At the HSE06 level, Mg3Nb2O8 in C2/m shows a calculated lowest direct bandgap of 4.32 eV.
At the HSE06 level, Mg3HgTe4 in P-43m shows a calculated lowest direct bandgap of 1.95 eV.
At the HSE06 level, lithium yttrium double tungstate in P2/c shows a calculated lowest direct bandgap of 5.23 eV.
According to HSE06+D3, thorium tritelluride in P21/m has a calculated lowest direct bandgap of 0.80 eV, a density ρ of 7.74 g/cc and a decomposition energy (negative if stable) of 12 meV per atom. In the lab, it shows a density of 7.4 g/cm³ (monoclinic, pycnometric).
At the HSE06+D3 level, AgScS2 in R3m shows a calculated lowest direct bandgap of 2.94 eV, a calculated band-gap energy (incl. SOC) of 2.05 eV, a density ρ of 4.51 g/cc and a decomposition energy (negative if stable) of 21 meV per atom.
According to r2SCANh, wolframite nickel(II) tungstate has a calculated lowest direct bandgap of 3.68 eV, a calculated band-gap energy (incl. SOC) of 3.55 eV, a density ρ of 8.02 g/cc and a decomposition energy (negative if stable) of -66 meV per atom. In experiments on it, the optical gap is 3.0 eV (from a Tauc plot that assumes an indirect gap, at room temperature, by optical absorption, on a platelet of compacted powder). In experiments on NiWO4 (P2/c), the smallest direct gap is 3.0 eV (nanostructure, UV-Vis-NIR absorbance).
At the HSE06 level, Cd4ZnO5 in R3m shows a calculated lowest direct bandgap of 1.08 eV and a calculated band-gap energy (incl. SOC) of 1.07 eV. In the lab, Cd0.8Zn0.2O (alloy, Fm-3m) shows an optical gap of 2.52 eV (film, Optical gap).
At the HSE06 level, Ba2CeAg2S5 in C2/m shows a calculated lowest direct bandgap of 1.68 eV.
According to HSE06, ScInTe3 in Cmc21 has a calculated lowest direct bandgap of 1.27 eV.
At the HSE06 level, CsCu5Se3 in Pmma shows a calculated lowest direct bandgap of 0.99 eV. When CsCu5Se3 (Pmma) is measured, the band gap is 1.4 eV (optical absorption).
According to r2SCAN+U, Cu11Ta6O26 in P-1 has a calculated lowest direct bandgap of 1.96 eV and a calculated band-gap energy (incl. SOC) of 1.96 eV.
According to HSE06, 6H-Ba4Ta2O9 in P63/m has a calculated lowest direct bandgap of 5.62 eV.
At the HSE06 level, GaAl2Te3 in C2/m shows a calculated lowest direct bandgap of 2.08 eV.
According to HSE06, Cu2InGaS4 in I-4 has a calculated lowest direct bandgap of 1.67 eV.
According to HSE06, orthorhombic dicalcium silicide has a calculated lowest direct bandgap of 0.67 eV. In the lab, it shows a band gap of 0.9 eV (298 K, from conductivity slope or optical absorption edge, not stated which).
At the HSE06 level, HfV2O6 in P42/mnm shows a calculated lowest direct bandgap of 2.43 eV, a calculated band-gap energy (incl. SOC) of 2.29 eV and a density ρ of 6.55 g/cc.
According to HSE06, Dy3Ga5O12 in Ia-3d (remark: 4f levels left out) has a calculated lowest direct bandgap of 5.29 eV.
At the HSE06 level, Rb3NbO4 in Pnma shows a calculated lowest direct bandgap of 5.17 eV, a calculated band-gap energy (incl. SOC) of 5.14 eV, a density ρ of 3.85 g/cc and a decomposition energy (negative if stable) of -144 meV per atom.
According to HSE06, MgMnTe2 in I-42d has a calculated lowest direct bandgap of 3.31 eV.
According to HSE06, BiMgO3 in P21/c has a calculated lowest direct bandgap of 2.75 eV.
At the HSE06 level, HgCd2O3 in C2/m shows a calculated lowest direct bandgap of 1.55 eV.
At the HSE06 level, CaNb2O4 in Pbcn shows a calculated lowest direct bandgap of 2.35 eV and a calculated band-gap energy (incl. SOC) of 2.20 eV.
According to r2SCANh, Cu2CdSnSeS3 in Cm has a calculated lowest direct bandgap of 0.90 eV, a density ρ of 5.04 g/cc and a decomposition energy (negative if stable) of 3 meV per atom.
According to HSE06, CdPo in F-43m has a calculated lowest direct bandgap of 0.18 eV.